Computed values

DFT (PBEsol) predicts that monoclinic PbGeSi2O8 (#5) has a Pb-site bond length averaged over the 4 nearest neighbours of 2.061 angstrom.
DFT (PBEsol) gives Ga2AlP3 (I-4m2) a calculated density of 3.550 g/cc, a mean nearest-neighbour distance of 2.358 angstrom, a lattice parameter a of 3.854 angstrom, a lattice parameter c of 16.33 angstrom and a P-site bond length averaged over the 4 nearest neighbours of 2.359 angstrom.
SevenNet-l3i5 (machine-learned potential) predicts that rhombohedral InBNSb (#160) (-1.5% uniaxial deformation along [11-20]) has an average volume per atom of 18.3 Å^3/atom.
MACE-MPA-0 (machine-learned potential) predicts that monoclinic Ge2Sb2Se2Te3 (#8) has an average volume per atom of 30.9 Å^3/atom.
SCAN gives rhombohedral Li2IrOsO6 (#148) a density of states within about 0.2 eV of the Fermi energy of 0.424 states/eV per atom.
HSE06@PBE gives a two-dimensional (2D) nanosheet of BiSb3Se2Te4 (uniaxially strained by +1% along a shortest lattice vector, transverse dimensions unchanged) an electron affinity of 4.23 eV.
PET-OMat-S (machine-learned potential) predicts that tetragonal barium metatitanate (#99) has an average volume per atom of 13.5 Å^3/atom. As measured, it has a volume of 12.81 Å³/atom (298 K, diffraction).
DFT (PBEsol) predicts that tetragonal Fe2Co6NiSi3 (#139) (uniaxial ε_[100] = +2%, ε_⊥ = 0) has a magnetization M of 1.01 μB per atom.
r2SCAN meta-GGA gives orthorhombic BST 50/50 (#38) (in the unit cell of BaSrZr2O6) a calculated energy band gap of 2.82 eV. When Ba0.5Sr0.5TiO3 (alloy, Pm-3m) is measured, the optical gap is 3.96 eV (film).
DFT (PBEsol) predicts that tetragonal ordered In0.5Al0.5N (#123) has an elastic stiffness c33 of 338.5 GPa and an elastic stiffness c44 of 174.8 GPa.
r2SCAN+rVV10 gives trigonal Ge2S2SeTe (#156) a density of states within about 0.2 eV of the Fermi energy of 0.381 states/eV per atom.
DFT (PBE) predicts that V5GaC2 (I4/mcm) has a lattice parameter a of 5.787 angstrom and a lattice parameter c of 10.64 angstrom.
DFT (PBEsol) predicts that trigonal ordered CdS0.5Se0.5 (#156) (+0.75% biaxial strain parallel to (0001)) has a strain perpendicular to the (0001) plane of -0.699 %.
DFT (PBE) predicts that potarite (PdHg) (+1.5% biaxial strain parallel to (001)) has a density of states within about 0.2 eV of the Fermi energy of 0.344 states/eV per atom, a mean carrier speed at the Fermi energy of 8.095 10⁵ m/s, a strain energy per atom of 2.572 meV/atom and a mean in-plane stress σ_∥ (positive = tensile) of 1.294 GPa.
r2SCAN meta-GGA gives monoclinic SnGeSi2O8 (#5) a formation enthalpy of -2.32 eV atom⁻¹.
DFT-LDA predicts that 1T-hafnium(IV) selenide (+0.75% biaxial strain parallel to (0001)) has a lowest q = 0 optical phonon frequency ν_opt (minus sign if imaginary) of 97.63 cm^-1.
PET-MAD-S 1.6 (machine-learned potential) predicts that rutile tin(IV) oxide (+1.6% biaxial strain parallel to (001)) has a strain energy per atom of 5.877 meV/atom and a mean in-plane stress σ_∥ (positive = tensile) of 4.734 GPa.
DFT (PBEsol) predicts that rhombohedral Cs2ZnS2O6 (#166) has an electron effective mass m* of 0.52 m_0.
PBE+D3(BJ) predicts that 1T-hafnium(IV) sulfide (+3% biaxial strain parallel to (0001), zero out-of-plane strain) (remark: without LO-TO splitting) has a top zone-centre optical mode of 315 cm^-1. Experiment gives unstrained HfS2 (P-3m1) a highest zone-centre phonon of 338 cm⁻¹ (Raman at room temperature).
DFT (PBEsol) gives V2NbN3 (P-3m1) an average volume per atom of 9.2 Å^3/atom.
rev-vdW-DF2 gives BN (P-6m2) (at 0.5 GPa) a lattice parameter a of 2.509 angstrom, a lattice parameter c of 6.396 angstrom, a calculated density of 2.363 g/cc, a mean nearest-neighbour distance of 1.449 angstrom, a minimum first-shell distance around B of 1.449 angstrom and a maximum distance from B to its first-shell neighbors of 1.449 angstrom. Experimentally, BN (zincblende, F-43m) at ambient pressure has a density of 3.45 g/cm³ (298 K). Experimentally, BN (α, hexagonal, P-6m2) at ambient pressure has a = 2.504, c = 6.661 Å.
DFT (PBE) gives tetragonal ordered KBr0.5I0.5 (#123) (remark: doubtful) a direction-averaged hole mass m_h (harmonic mean) of 0.934 m_0.
DFT (PBE) gives ScGa2AlN4 (P3m1) (+3.6% biaxial strain in the (0001) plane) a strain energy per atom of 29.42 meV/atom and a mean in-plane stress σ_∥ (positive = tensile) of 10.18 GPa.
DFT-LDA gives tetragonal MgCuO2 (#99) (remark: doubtful: it relaxed to a cell whose proportions differ from the given one's by over 8%) an average volume per atom of 10.8 Å^3/atom.